Computed values

crystal  space group  case  lab value  method  remark  result
TiNbWAl9  Cm  tantalum incorporated on the niobium sublattice, site fraction 1/5  -  OFR2  doubtful: it includes the strain energy of another functional's geometry  substitution energy 0.43 eV
Mn4Si3Ge  R3  -  -  r²SCAN  -  DOS within ~0.4 eV of EF 0.377 states/eV per atom; spin polarisation in the vicinity of the Fermi level -31.93 %; max. atomic spin moment ms 2.335 Bohr magnetons
Ru4Rh3Co5  P3m1  platinum incorporated on the rhodium sublattice (site 1 of 3), 16.7% Pt-doped  -  PBEsol  -  DOS within ~0.4 eV of EF 1.174 states/eV per atom; spin polarisation in the vicinity of the Fermi level -2.58 %; cell spin magnetic moment 14.55 Bohr magnetons; max. atomic spin moment ms 1.831 Bohr magnetons
Hf2CoSn  P21/m  (100)-oriented surface, film 16.3 angstroms in thickness  -  HSEsol  -  DOS within ~0.2 eV of EF 0.509 states/eV per atom
Ga7AlTe3Se5  P3m1  -  -  HSE06+D3(BJ)  -  formation energy from the elements -0.55 eV/atom
TiNbSb  I4mm  -  -  r²SCAN  -  cell volume per atom 18.6 Å3/atom
Mg7In2  P-31m  neutral hydrogen interstitial defect, supercell size: 27 atoms  -  PBEsol  -  DOS within ~0.4 eV of EF 0.393 states/eV per atom
Cs5AuP2  R-3m  -  -  PBEsol  -  Debye characteristic temperature from elastic data 118.3 K
Zn7Al  Fm-3m  neutral aluminum on the zinc site (next to 2 Al and 10 Zn), supercell size: 32 atoms  -  LDA  -  DOS within ~0.4 eV of EF 0.312 states/eV per atom
In3PAs2  Imm2  (100) surface, 4.3 Å film  bulk In3PAs2 (alloy, F-43m): band gap 0.7 eV (0 K, transmission edge and photoluminescence)  r²SCAN  -  calculated Eg 1.94 eV
SrLa2Ag2Al7  C2/m  neutral lanthanum on the silver site, supercell size: 36 atoms  -  r²SCAN  -  DOS within ~0.4 eV of EF 0.418 states/eV per atom
ZrTa7C4  P3m1  -  -  MACE-MPA-0 (machine-learned potential)  -  cell volume per atom 14.1 Å3/atom